Simulation summary

Formula & Symmetry & Case & experimental value & Method & Remark & Result \\
\hline
Ag2CdGeS3Se & Cm & - & - & LDA & - & E_form -0.37 eV per atom \\
Pd₅Li & Cmmm & - & - & GGA-PBEsol & - & cell volume per atom 14.1 Å³/atom \\
Ta₂VC₃ & P4/nmm & in the Ta₂NbC₃ lattice & - & GGA-PBEsol & - & electronic DOS in a window of about ±0.4 eV centered on the Fermi energy 0.457 states/eV per atom \\
CdB2GeO6 & R-3 & on the lattice of MgB2GeO6 & - & rMGGAC & - & computed minimum vertical band gap 6.005 eV \\
Y2ScInN4 & R3m & - & - & PET-OMAD-S (machine-learned potential) & - & E_form -1.40 eV per atom \\
β-gallium(III) selenide & - & ε_biax = -0.8% in the (001) plane & unstrained Ga2Se3 (β, Cc): band gap 1.98 eV (300 K, electrical) & HSE06 & - & computed minimum vertical band gap 2.119 eV; strain energy 0.762 meV atom⁻¹; average in-plane stress (tensile positive) -0.614 GPa \\
BaPdZnGa & R3m & - & - & r²SCAN+SOC & - & electronic DOS in a window of about ±0.2 eV centered on the Fermi energy 0.492 states/eV per atom; average Fermi velocity 5.847 10⁵ m/s \\
FrCs₃Br₄ & Cmmm & ε_biax = -2.25% in the (010) plane & - & PBEsol+SOC & - & computed minimum vertical band gap 3.904 eV \\
YSc2InN4 & R3m & - & - & TM & - & CBM effective mass 0.41 m_0 \\
V₅Mo & P-3m1 & - & - & r²SCAN & - & lowest zone-center optical phonon frequency (negative if imaginary) 183.7 1/cm \\
Sn₃Te₂I₂ & C2/m & - & - & PET-OMAD-S (machine-learned potential) & - & E_form -0.43 eV per atom \\
Ga₂Sb₂TeS₃Se₂ & P1 & - & - & GGA-PBEsol & - & polycrystalline shear wave velocity 1.511 km s⁻¹; Debye temperature (elastic) 165.9 K \\
AgCuSb & F-43m & - & - & GGA-PBEsol & - & room-temperature resistivity 8.3 μΩ-cm \\
carbon ditelluride (CTe₂) & Pa-3 & - & - & vdW-DF2 & - & E_form 0.89 eV per atom \\
CsLi₂RhCl₆ & R-3 & - & - & DD-RSH-CAM & - & computed minimum vertical band gap 6.487 eV \\
NaSrInF₆ & P312 & - & - & rMS-RPBEl & - & cell volume per atom 17.2 Å³/atom \\
Mg2SiO4 & Fd-3m & -3.6% biaxial strain in the (001) plane & unstrained Mg2SiO4 (forsterite): refractive index 1.67 (at 589 nm, single value for birefringent crystal) & HSE06+BSE & - & n at 589 nm including e–h interaction 1.754 \\
MgZn₄SSe₄ & I-4m2 & -1% uniaxial deformation along [001] & - & GGA-PBEsol & - & cell volume per atom 22.3 Å³/atom \\
aluminum thiophosphate (AlPS₄) & I-4 & - & - & PBEsol+D3 & - & hole effective mass (harmonic mean over directions) 0.892 m_0 \\
Ti2NbC2 & C2/c & - & - & r²SCAN+SOC & - & E_form -0.83 eV per atom \\
EuC2 & I4/mmm & +3% biaxial strain in the (001) plane, other dimensions held & - & r²SCAN & doubtful: the average over energy may be far from the value at the Fermi level itself, and can even change the other way & electronic DOS in a window of about ±0.2 eV centered on the Fermi energy 1.681 states/eV per atom; average Fermi velocity 0.676 10⁵ m/s; spin polarization ratio near the Fermi energy 94.29 % \\
FeCo₄Al₃ & P4/mmm & in the FeCo₄Ga₃ lattice & - & GGA-PBEsol & - & avg. NN distance r_NN 2.444 Å; mean first-shell distance at the Al site 2.588 Å \\
Co₂RuSi₂ & I4/mmm & - & - & r²SCAN+SOC & - & computed band gap 0.00 eV \\
K₂Li₄BiSb & Pmm2 & - & - & HSE06 & - & cell volume per atom 28.3 Å³/atom \\
Al₂NP & R3m & - & - & SevenNet-l3i5 (machine-learned potential) & - & lowest zone-center optical phonon frequency (negative if imaginary) 130.5 1/cm \\
Mg₂CdZnS₄ & R3m & - & - & GGA-PBEsol & - & bulk elastic modulus 62 GPa \\
platinum(II) sulfide (PtS) & P4₂/mmc & -1% uniaxial deformation along [100] & unstrained PtS (P42/mmc): volume 18.36 Å³/atom (diffraction) & rev-vdW-DF2 & - & cell volume per atom 18.8 Å³/atom \\
Cd₄SeTe₃ & Pm & ε_biax = -1% in the (001) plane & - & HSE06 & without LO-TO splitting & maximum zone-center phonon frequency (no LO-TO splitting) 174 1/cm \\
monoclinic WO3 & P21/c & -3% uniaxial strain along [100], other dimensions held & - & PET-OMat-S (machine-learned potential) & doubtful & strain energy 7.889 meV atom⁻¹; uniaxial normal stress (compression negative) -5.945 GPa \\
Hg₂Zn₂Se₃Te & Pm & in the Cd₂Zn₂Se₃Te lattice & - & GGA-PBEsol & without LO-TO splitting & maximum zone-center phonon frequency (no LO-TO splitting) 213 1/cm \\
Cd₄SSe₃ & R3m & ε_biax = -1% in the (0001) plane & - & GGA-PBEsol & - & lowest zone-center optical phonon frequency (negative if imaginary) 27.00 1/cm \\
V₃Ag₂ & I4/mmm & - & - & r²SCAN+SOC & - & E_form 0.16 eV per atom \\